DFT results

formula & symmetry & case & theory & remark & result & experiment \\
\hline
Y2V2CSi2 & C2/m & - & DFT-r2SCAN & - & ρ$_{calc}$ 4.879 g/cm³; average distance from each atom to its closest neighbor 2.281 angstrom; a 10.82 angstrom; unit cell dimension b 3.809 angstrom; length of lattice vector c 7.070 angstrom; ∠(a, c) of the conventional cell 125.6 deg & - \\
SnTiZrS$_6$ & #146 & - & rev-vdW-DF2 & doubtful: the gap is so narrow that the bands may be inverted & electron band mass 0.79 m0 & - \\
Ta6FeSb2 & P-62m & - & DFT-r2SCAN & - & bulk modulus K 195 GPa & - \\
PdNa$_2$I$_6$ & #148 & - & optB88-vdW & - & calculated min. direct gap 0.708 eV & - \\
W$_4$NbSi$_3$C$_8$ & #156 & - & DFT (LDA) & - & density of electronic states g(E) within roughly 0.4 eV on either side of the Fermi level 0.479 states/eV per atom & - \\
CaZrNb2O8 & I-4m2 & - & BLYP & - & calculated bandgap energy 3.29 eV & - \\
SnCdSeTe & #119 & - & DFT-r2SCAN & - & calculated bandgap energy 0.00 eV & - \\
Ba$_3$Cr$_2$O$_8$ (barium chromate(V)) & #166 & +2.25% equibiaxial strain in (10$\bar{1}$0) & DFT-r2SCAN & - & V/N 16.0 Å³ per atom & unstrained Ba3Cr2O8 (R-3m): volume 15.68 Å³/atom (296 K, diffraction) \\
InGa3PSb3 & Amm2 & - & DFT-r2SCAN & - & optical absorption threshold at 10 per micron 1.633 eV; 589 nm reflectivity 41.15 %; refractive index at a wavelength of 589 nm 4.261; refractive index at a wavelength of 193 nm 0.918; imaginary refractive index (193 nm) 2.400 & - \\
Cd$_3$HgSe$_2$Te$_2$ & #160 & - & MACE-MPA-0 (machine-learned potential) & without LO-TO splitting & top zone-centre optical mode 176 cm⁻¹ & - \\
ScNaAs$_2$O$_7$ & #5 & +2% (001) biaxial strain, out-of-plane dimension fixed & DFT-PBEsol & - & E$_{strain}$ 5.926 meV/atom; average in-plane stress (σ$_{xx}$ + σ$_{yy}$)/2 (tensile > 0) 3.739 GPa & - \\
MgB$_4$ (magnesium tetraboride) & #62 & +1.2% equibiaxial strain in (001) & DFT-HSE06 & - & calculated min. direct gap 1.035 eV; harmonic mean of the directional hole effective masses 0.236 m0; E$_{strain}$ 2.459 meV/atom; average in-plane stress (σ$_{xx}$ + σ$_{yy}$)/2 (tensile > 0) 3.767 GPa & - \\
NbRb$_2$Br$_6$ & #225 & - & PET-MAD-S 1.6 (machine-learned potential) & - & V/N 33.0 Å³ per atom & - \\
IrCo$_6$Ge$_4$ & #156 & - & DFT-HSE06 & - & calculated bandgap energy 0.00 eV & - \\
Ga$_2$Co$_4$MnV & #160 & R3m ordering, 25% unlike pairs & DFT-r2SCAN & - & calculated bandgap energy 0.00 eV & - \\
Co$_2$B (dicobalt boride) & #140 & +1.2% equibiaxial strain in (001) & DFT-HSE06 & - & density of electronic states g(E) within roughly 0.2 eV on either side of the Fermi level 0.268 states/eV per atom; spin polarization near E$_F$ -11.45 %; maximum local spin moment 1.725 μB & unstrained Co2B (I4/mcm): ordered moment 0.81 μB (single crystal, for Co, magnetometry) \\
Sn5Pb2Si3 & Imm2 & - & DFT-r2SCAN & - & density of electronic states g(E) within roughly 0.2 eV on either side of the Fermi level 0.150 states/eV per atom & - \\
wurtzite zinc telluride & #186 & +1.5% equibiaxial strain in (11$\bar{2}$0) & DFT-HSE06 & - & calculated min. direct gap 1.966 eV; harmonic mean of the directional hole effective masses 0.290 m0; E$_{strain}$ 3.097 meV/atom; average in-plane stress (σ$_{xx}$ + σ$_{yy}$)/2 (tensile > 0) 1.349 GPa & ZnTe (P63mc): band gap 2.3 eV (nanostructure, micro-photoluminescence of single nanowires at room temperature); unstrained ZnTe (zincblende, F-43m): hole mass 0.65 m_e \\
RhSc & #123 & - & PBEsol+DMFT & - & calculated bandgap energy 0.00 eV & RhSc (CsCl type, Pm-3m): band gap 0 eV (a metal, no gap) \\
Ni$_2$CoRuSi$_8$ & #166 & - & PBEsol+DMFT & - & maximum PM-phase persistent d-shell moment 0.027 μB; max. instantaneous d moment 1.342 μB; effective mass enhancement 1.057 & - \\
Li2RaGeSe4 & I-42m & -1.6% uniaxial strain along [100] & SOGGA & - & V/N 25.5 Å³ per atom & - \\
Sn$_2$ZrS$_4$Se$_2$ & #12 & -1.5% equibiaxial strain in (001) & r2SCAN0 & - & calculated bandgap energy 2.00 eV & - \\
IrNiPd4 & Amm2 & +1.5% biaxial strain in the (001) plane, other dimensions held & DFT-PBEsol & - & density of electronic states g(E) within roughly 0.2 eV on either side of the Fermi level 1.903 states/eV per atom; spin polarization near E$_F$ -34.04 %; maximum local spin moment 0.908 μB; E$_{strain}$ 9.421 meV/atom; average in-plane stress (σ$_{xx}$ + σ$_{yy}$)/2 (tensile > 0) 7.019 GPa & - \\
ScGa$_5$N$_6$ & #25 & - & LAK & - & calculated bandgap energy 2.74 eV & - \\
BaSe$_2$Mo$_2$O$_{11}$ & #36 & - & DFT-PBEsol & - & electron band mass 2.05 m0 & - \\
CoPtO$_2$ delafossite & - & -1% strain applied along the [1$\bar{1}$00] axis & MACE-MPA-0 (machine-learned potential) & - & V/N 10.8 Å³ per atom & - \\
Rh$_4$TiMg$_3$ & #123 & +2.4% strain applied along the [001] axis & r2SCAN-L & - & density of electronic states g(E) within roughly 0.2 eV on either side of the Fermi level 0.393 states/eV per atom; tension-positive uniaxial stress 2.986 GPa & - \\
VTaSi$_2$As$_2$ & #99 & +1.2% equibiaxial strain in (110) & DFT-r2SCAN & - & out-of-plane strain normal to (110) -0.422 % & - \\
zinc-blende cobalt mononitride & - & -2% equibiaxial strain in (110) & DFT-HSE06 & - & calculated bandgap energy 0.00 eV & - \\
ScMg$_4$La$_3$ & #123 & - & DFT (LDA) & - & calculated bandgap energy 0.00 eV & - \\
atokite (SnPd$_3$) & - & +3% equibiaxial strain in (111) & AK13 & - & 589 nm reflectivity 67.76 %; refractive index at a wavelength of 589 nm 2.622; imaginary refractive index (589 nm) 4.406; refractive index at a wavelength of 193 nm 1.232; imaginary refractive index (193 nm) 1.651 & - \\
AgCsC$_2$ & #131 & - & mBJ & doubtful & harmonic mean of the directional hole effective masses 1.354 m0 & - \\